{"formula": "Pd5AgHg2", "sg": "P4/mmm", "case": "(100) surface", "xc": "r2SCAN", "surface energy [J/m^2]": 1.19}
{"formula": "Be3PoTe2", "sg": "Imm2", "xc": "r²SCAN+rVV10", "κ_lat along the a axis at 300 K from the phonon Boltzmann equation in r2SCAN [W m⁻¹ K⁻¹]": 45.00, "b-axis lattice thermal conductivity at 300 K from the Boltzmann transport equation with r2SCAN [W m⁻¹ K⁻¹]": 30.26, "c-axis phonon thermal conductivity κ_ph at T = 300 K (Boltzmann transport equation, r²SCAN meta-GGA) [W m⁻¹ K⁻¹]": 31.76, "phonon MFP at 50% of cumulative κ_L at 300 K from the Boltzmann transport equation with r2SCAN [nm]": 140.2, "average lattice thermal conductivity κ_L at 300 K without isotope scattering (Boltzmann transport equation, r2SCAN) [W m⁻¹ K⁻¹]": 47.31, "proportion of heat-carrying phonon scattering due to four-phonon interactions in an r2SCAN BTE calculation at 300 K [%]": 8.0}
{"formula": "Na6Cu3Ti2SnO12", "sg": "C2/m", "xc": "r²SCANh", "remark": "the magnetic order is undecided", "largest atom-resolved magnetic moment [μB]": 0.71, "μ_0M_s [T]": 0.00}
{"formula": "ordered Mg0.75Cd0.25S", "sg": "R-3m", "case": "temperature: 300", "xc": "r²SCAN+rVV10", "c-axis phonon thermal conductivity κ_ph at T = 300 K (Boltzmann transport equation, r²SCAN meta-GGA) [W m⁻¹ K⁻¹]": 2.93}
{"formula": "ReHfK2O6 (3 1 1)", "sg": "Fm-3m", "xc": "r²SCAN+rVV10", "surface energy [J/m^2]": 1.43}
{"formula": "Ga2S3", "sg": "Imm2", "experimental value": "Ga2S3 (Cc): bulk modulus 47 GPa (powder, high-pressure X-ray diffraction)", "xc": "r2SCAN", "bulk modulus B_0 [GPa]": 37}
{"formula": "PdO2", "sg": "P4_2/mnm", "xc": "HSE06", "calculated energy gap [eV]": 0.49}
{"formula": "Sn2InAuZn2Te8", "sg": "P-4", "case": "temperature: 300", "xc": "r2SCAN", "lattice thermal conductivity along the most conductive direction at 300 K (BTE, r2SCAN) [W m⁻¹ K⁻¹]": 0.88, "average lattice thermal conductivity κ_L at 300 K without isotope scattering (Boltzmann transport equation, r2SCAN) [W m⁻¹ K⁻¹]": 0.84, "proportion of heat-carrying phonon scattering due to four-phonon interactions in an r2SCAN BTE calculation at 300 K [%]": 19.9, "phonon MFP at 50% of cumulative κ_L at 300 K from the Boltzmann transport equation with r2SCAN [nm]": 34.7, "κ_lat along the a axis at 300 K from the phonon Boltzmann equation in r2SCAN [W m⁻¹ K⁻¹]": 0.88, "b-axis lattice thermal conductivity at 300 K from the Boltzmann transport equation with r2SCAN [W m⁻¹ K⁻¹]": 0.88}
{"formula": "In2Ir4Nb3Sb3 (3 1 0)", "sg": "P-43m", "xc": "r²SCAN+rVV10", "surface energy [J/m^2]": 2.24}
{"formula": "GaSc4Ge3O4", "sg": "P-42m", "xc": "r2SCAN", "net magnetization [μ_B/atom]": 0.00}
{"formula": "Zn2Rb2Sb2I", "sg": "I4/mmm", "xc": "r2SCAN", "theoretical density [g/cm³]": 4.88, "energy above the lowest-energy combination of other phases [meV/atom]": 19, "cohesive energy of the solid [eV atom⁻¹]": 2.25, "density of states at the Fermi level [per eV per atom]": 0.16}
{"formula": "CdPrRbS3 (0 4 1)", "sg": "Cmcm", "xc": "r²SCAN+rVV10", "surface energy [J/m^2]": 0.51}
{"formula": "Bi4Te", "sg": "P-3m1", "xc": "PBEsol", "shear modulus G [GPa]": 21, "elastic modulus (E) [GPa]": 54}
{"formula": "V4Ca4Na4KO16F", "sg": "I-4", "xc": "HSE06", "calculated energy gap [eV]": 5.44}
{"formula": "alpha-Ge3N4", "xc": "r2SCAN", "κ_lat along the a axis at 300 K from the phonon Boltzmann equation in r2SCAN [W m⁻¹ K⁻¹]": 38.62, "b-axis lattice thermal conductivity at 300 K from the Boltzmann transport equation with r2SCAN [W m⁻¹ K⁻¹]": 38.62, "c-axis phonon thermal conductivity κ_ph at T = 300 K (Boltzmann transport equation, r²SCAN meta-GGA) [W m⁻¹ K⁻¹]": 59.23, "phonon MFP at 50% of cumulative κ_L at 300 K from the Boltzmann transport equation with r2SCAN [nm]": 347.7, "average lattice thermal conductivity κ_L at 300 K without isotope scattering (Boltzmann transport equation, r2SCAN) [W m⁻¹ K⁻¹]": 49.41, "proportion of heat-carrying phonon scattering due to four-phonon interactions in an r2SCAN BTE calculation at 300 K [%]": 2.8}
{"formula": "SnMg2Li6S6", "sg": "R-3", "xc": "r2SCAN", "bulk modulus B_0 [GPa]": 53}